Calculated properties

Mg2Zn3O5 [R3m]; GGA-PBE; a-axis length: 3.271 Å; lattice parameter c: 39.83 Å
BiSbSeTe2 [Pm], As substituting for Te (site 4 of 4), 25% As; r²SCAN+D3(BJ); a-axis length: 7.302 Å; unit cell dimension b: 4.171 Å; lattice parameter c: 10.10 Å; mean distance between the dopant and its 6 nearest neighbours: 2.967 Å; relative change in volume per atom: -7.693 %
beta-AuTi₃ [Pm-3n], platinum-for-gold substitution, 1 out of 8; r²SCAN; a-axis length: 5.081 Å; mean distance between the dopant and its 12 nearest neighbours: 2.813 Å; relative change in volume per atom: -0.418 %
β-PdCu; GGA-PBEsol; a-axis length: 2.963 Å; crystallographic density Dx: 10.85 g/cm^3; average nearest-neighbour interatomic distance: 2.566 Å; mean interatomic distance between palladium and its 8 nearest neighbouring atoms: 2.566 Å [measured: a = 2.988 Å]
Sn₂TiSSe₅ [P3m1]; PBE+D3(BJ); a-axis length: 3.706 Å; lattice parameter c: 17.83 Å
AlPtMo₆ [Pm-3]; GGA-PBE; a-axis length: 4.991 Å; crystallographic density Dx: 10.66 g/cm^3; average nearest-neighbour interatomic distance: 2.534 Å; mean interatomic distance between platinum and its 12 nearest neighbouring atoms: 2.800 Å
WSTe [R3m], chlorine-for-sulfur substitution, 1 out of 12; PBE+D3(BJ); a-axis length: 3.320 Å; lattice parameter c: 19.42 Å; mean distance between the dopant and its 3 nearest neighbours: 2.508 Å; relative change in volume per atom: 0.141 %
Y₂GaInN₄ [P-42m], zinc-for-indium substitution, 1 out of 4; GGA-PBE; a-axis length: 5.102 Å; lattice parameter c: 4.852 Å; mean distance between the dopant and its 4 nearest neighbours: 2.149 Å; relative change in volume per atom: -1.594 %
Al₄CuIr [I422]; GGA-PBE; a-axis length: 6.075 Å; lattice parameter c: 5.008 Å
Zn₄CdSSe₄ [Imm2]; GGA-PBEsol; a-axis length: 4.009 Å; unit cell dimension b: 20.00 Å; lattice parameter c: 5.689 Å; crystallographic density Dx: 5.255 g/cm^3; average nearest-neighbour interatomic distance: 2.413 Å; shortest interatomic distance: 2.320 Å
SnRuSr₂O₆ [I4/m]; GGA-PBEsol; a-axis length: 5.580 Å; lattice parameter c: 8.107 Å
AlScO₃ perovskite; r²SCAN; a-axis length: 5.231 Å; unit cell dimension b: 7.206 Å; lattice parameter c: 4.938 Å [measured: a = 5.232, b = 7.205, c = 4.937 Å (283 K, diffraction, on the paper's own axes)]
InGa2PAs2 [Imm2]; r²SCAN; a-axis length: 4.058 Å; unit cell dimension b: 12.14 Å; lattice parameter c: 5.758 Å; crystallographic density Dx: 5.093 g/cm^3; average nearest-neighbour interatomic distance: 2.423 Å; shortest interatomic distance: 2.362 Å
ordered Zr₀.₅Ti₀.₅Si [Pmn2₁], biaxially strained by -3% in the ordered crystal's own (001) plane; GGA-PBE; a-axis length: 3.616 Å; unit cell dimension b: 6.568 Å; lattice parameter c: 5.266 Å
ordered Sn₀.₄Si₀.₆ [R3m]; GGA-PBEsol; a-axis length: 4.127 Å; lattice parameter c: 51.33 Å
FeSi-type OsSi [P2₁3], cobalt-for-osmium substitution, 25% Co doping; GGA-PBE; a-axis length: 4.717 Å; mean distance between the dopant and its 4 nearest neighbours: 2.366 Å; relative change in volume per atom: -4.705 %
In2PSb [R-3m]; GGA-PBEsol; a-axis length: 3.940 Å; lattice parameter c: 21.27 Å
GaIn₂P₃ [Cm]; r²SCAN; a-axis length: 7.052 Å; unit cell dimension b: 12.19 Å; lattice parameter c: 4.056 Å; crystallographic density Dx: 4.566 g/cm^3; average nearest-neighbour interatomic distance: 2.428 Å; mean interatomic distance between phosphorus and its 4 nearest neighbouring atoms: 2.493 Å
MnTe [P-3m1], Fe substituting for Mn, under -3% of biaxial strain in the (0001) plane, 1 in 18; GGA-PBE; a-axis length: 3.964 Å; lattice parameter c: 6.593 Å; mean distance between the dopant and its 6 nearest neighbours: 2.791 Å; relative change in volume per atom: -0.567 %
Mn₂Ba₃O₈ [R-3m], chromium-for-manganese substitution, 1 out of 4; GGA-PBEsol; a-axis length: 5.663 Å; lattice parameter c: 21.25 Å; mean distance between the dopant and its 4 nearest neighbours: 1.698 Å; relative change in volume per atom: 0.177 %
TaScC₂ [R-3m]; GGA-PBEsol; a-axis length: 3.173 Å; lattice parameter c: 15.79 Å; crystallographic density Dx: 9.046 g/cm^3; average nearest-neighbour interatomic distance: 2.234 Å; shortest interatomic distance: 2.212 Å
Al₂CuTi [Pmn2₁]; GGA-PBEsol; a-axis length: 4.113 Å; unit cell dimension b: 5.272 Å; lattice parameter c: 5.335 Å; crystallographic density Dx: 4.747 g/cm^3; average nearest-neighbour interatomic distance: 2.584 Å; shortest interatomic distance: 2.553 Å
Ni₃P₂Cl₂ [C2/m]; GGA-PBE; a-axis length: 11.49 Å; unit cell dimension b: 3.163 Å; lattice parameter c: 6.433 Å; crystallographic density Dx: 4.775 g/cm^3; average nearest-neighbour interatomic distance: 2.304 Å; β (conventional cell): 113.3 °
Cr₂Mo₂CN₃ [P3m1], tungsten-for-molybdenum substitution (next to 3 C and 3 N), 25% W doping; GGA-PBEsol; a-axis length: 2.795 Å; lattice parameter c: 10.66 Å; mean distance between the dopant and its 6 nearest neighbours: 2.142 Å; relative change in volume per atom: 0.382 %